Calculations on Ag2GaAlO4 in C2/m with LDA yield a calculated direct gap E$_{g}$,dir of 1.145 eV.
Calculations on 24R-SiC in R3m (+1.2% biaxial strain in the (0001) plane) with GFN1-xTB (tight binding) yield a calculated direct gap E$_{g}$,dir of 2.828 eV. When unstrained SiC (3C, F-43m) is measured, the smallest direct gap is 6.0 eV (298 K).
With HSE06@PBE, we obtain for MgZrN2 in Ima2 a calculated direct gap E$_{g}$,dir of 1.201 eV.
Calculations on Mg$_{3}$Ti$_{2}$O$_{7}$ in Cmc2$_{1}$ (-1.2% biaxial strain in the (001) plane) with GGA-PBEsol yield a calculated direct gap E$_{g}$,dir of 2.859 eV.
With HSE06@PBE, we obtain for clinoenstatite-type MgGeO$_{3}$ (at 4.5 GPa) a calculated direct gap E$_{g}$,dir of 4.437 eV. When MgGeO3 (Pbca) at ambient pressure is measured, the optical gap is 5.68 eV (polycrystal, 295 K, diffuse reflectance).
Calculations on ScGe2SbSe5 in P3m1 with HSE06 yield a calculated direct gap E$_{g}$,dir of 0.985 eV.
With LDA, we obtain for a 2D form of ScGeBiSe$_{4}$ a calculated direct gap E$_{g}$,dir of 1.120 eV.
With vdW-DF, we obtain for RbAgGeF$_{6}$ in P3m1 (on the lattice of RbKGeF6) a calculated direct gap E$_{g}$,dir of 3.125 eV.